- Co4 Ga2 Mo1 Zr1 (P4/mmm, tetragonal): r2SCAN meta-GGA volume per atom 13 Å^3/atom
- I10 La6 Pd1 (P-1, triclinic), NSP calculation: r2SCAN+rVV10 ρ 5.19 g/cm3, cohesive energy (E_coh) 4.12 eV/atom, DOS at the Fermi level 0.088 per eV per atom
- FeSe (I-4m2): r2SCAN+rVV10 volume per atom 22 Å^3/atom [expt.: FeSe (P4/nmm): volume 19.68 Å³/atom (293 K, diffraction)]
- LiMoF4 (P2/c): r2SCAN meta-GGA volume per atom 11 Å^3/atom
- NaAgH2 (C2/c): HSE06 hybrid DFT calculated direct band gap 2.38 eV
- Cr1 O6 Te1 Y1 (P-31c, trigonal): a test of r2SCAN+U's magnetic order (no splitting calculated) mean altermagnetic spin-splitting energy calculated with the HSE06 hybrid functional 0.000 eV
- B4 Eu1 Re4 (P42/n, tetragonal): GGA-PBE shear modulus G 116 GPa, Young modulus 301 GPa
- AgPbSeF (P4/nmm): r2SCAN+rVV10 ρ 8.63 g/cm3, decomposition energy ΔEd (compound minus competing phases) 0 meV/atom, cohesive energy (E_coh) 3.65 eV/atom
- Mg1 O4 W1 (I41/amd, tetragonal): r2SCAN meta-GGA calculated band gap Eg 5.0 eV [expt.: Mg1 O4 W1 (wolframite, monoclinic, P2/c): band gap 4.06 eV]
- Br1 C2 Gd2 Ru1 (Amm2, orthorhombic): r2SCAN+rVV10 net magnetic moment μ 2.5 μ_B/atom
- LaNiPt4 (P-6m2): GGA-PBE formation energy per atom -0.7 eV/atom
- Cs2SiP2 (Ibam): r2SCAN+rVV10 net magnetic moment μ 0.0 μ_B/atom